DFT results

At the DFT-HSE06 level, NiPtCu2 (C2/m) shows a calculated energy band gap of 0.0 eV. According to DFT-HSE06, In3AlNP3 (Cm) has a calculated energy band gap of 0.2 eV. At the evGW@r2SCAN level, RbZn2BO3Cl2 (R32) shows a calculated energy band gap of 7.6 eV. Experiment gives RbZn2BO3Cl2 (R32) an optical gap of 6.26 eV (UV absorption). According to r2SCAN+SOC, InGa2B2As5 (R3m) (at 1.5 GPa) (remark: doubtful: so small a gap may close between the k-points) has a calculated energy band gap of 0.0 eV. At the rVV10 level, Ta3PtN (Pm-3m) (keeping the V3PtN lattice) shows a calculated energy band gap of 0.0 eV. According to rMS-RPBEl, Hf4NiAl (I422) has a calculated energy band gap of 0.0 eV. According to MS0, Rh3Cu (P4/mmm) has a calculated energy band gap of 0.0 eV. At the DFT-HSE06 level, Hg7Se6Te (R3m) (under 2 GPa pressure) shows a calculated energy band gap of 0.0 eV. At the DFT-r2SCAN level, GaAl4PAs4 (Imm2) (under 6 GPa pressure) shows a calculated energy band gap of 1.7 eV. According to DFT-r2SCAN, BaCuF4 (P4/mbm) has a calculated energy band gap of 2.4 eV. At the SG4 level, vacancy-ordered double perovskite rubidium hexachlorotitanate (Fm-3m) shows a calculated energy band gap of 2.2 eV. According to DFT-PBEsol, Ba4In5GaSi2 (Imm2) has a calculated energy band gap of 0.0 eV. According to DFT-HSE06, CuAl5 (Pmmm) (keeping the AgAl5 lattice) has a calculated energy band gap of 0.0 eV. At the DFT-HSE06 level, ordered Mg1.75Zn0.25Ge (P-43m) shows a calculated energy band gap of 0.0 eV. According to DFT-HSE06, magnesium telluride (R3m) has a calculated energy band gap of 3.3 eV. When MgTe (F-43m) is measured, the band gap is 3.67 eV (2 K). According to HISS+SOC, α-germanium telluride (R3m) (+0.75% shear, axes [0001] and [1-100]) has a calculated energy band gap of 0.7 eV. Measurements on unstrained GeTe (R3m) find an optical gap of 0.8 eV (crystalline, approximate absorption edge, probably Burstein-shifted above the true gap). At the CAM-B3LYP level, B3 beryllium telluride (uniaxial strain ε = -1.5% along [110]) shows a calculated energy band gap of 5.4 eV. As measured, unstrained BeTe (F-43m) has a band gap of 2.8 eV. At the DFT-HSE06 level, zinc-blende CdTe (F-43m) (-0.5% uniaxial strain along [111]) shows a calculated energy band gap of 1.5 eV. As measured, unstrained CdTe (cubic, F-43m) has a band gap of 1.45 eV. At the DFT-PBEsol level, HfSi2C3 (Imm2) shows a calculated energy band gap of 0.4 eV. According to DFT-HSE06, NaCdP (P63/mmc) has a calculated energy band gap of 1.0 eV. At the OFR2 level, ordered Hf0.5Zr0.5O2 (Pmn21) (uniaxial strain ε = -1.5% along [100]) shows a calculated energy band gap of 3.0 eV. At the DFT-HSE06 level, Sn4CdTe5 (I4) (keeping the Sn4GeTe5 lattice) shows a calculated energy band gap of 0.0 eV. According to HSE12, chalcopyrite zinc tin phosphide (I-42d) has a calculated energy band gap of 2.0 eV. In the lab, ZnSnP2 (I-42d) shows a band gap of 1.45 eV (chalcopyrite, 300 K, direct, undoped). According to HISS, HfTiBS (R3m) has a calculated energy band gap of 0.0 eV. According to GW (G₀W₀@PBE), Ba2H3Br (P-3m1) (+1.5% shear, axes [11-20] and [1-100]) has a calculated energy band gap of 3.6 eV. At the DFT-HSE06 level, NiAs-type chromium(II) selenide (remark: not the ground state) shows a calculated energy band gap of 0.0 eV. At the DFT-PBEsol level, InAl3Ga2N6 (Cm) shows a calculated energy band gap of 2.4 eV. At the r2SCAN+D3(BJ) level, cadmium chloride (R-3m) shows a calculated energy band gap of 4.2 eV. Experimentally, CdCl2 (phase not stated) has a band gap of 6.7 eV (35 K, approximate, onset of interband transition above exciton peak, reflectance). According to DFT-r2SCAN, IrRuGe4 (P4/mmm) has a calculated energy band gap of 0.0 eV. At the HISS level, Zr2N2Se (P63/mmc) (+1% biaxial strain parallel to (0001), zero out-of-plane strain) shows a calculated energy band gap of 1.6 eV. According to DFT-PBEsol, Na2TlInCl4 (P2/m) (keeping the Na2TlInBr4 lattice) has a calculated energy band gap of 2.9 eV. According to HISS, Sc2Zn3Al (Cm) has a calculated energy band gap of 0.0 eV.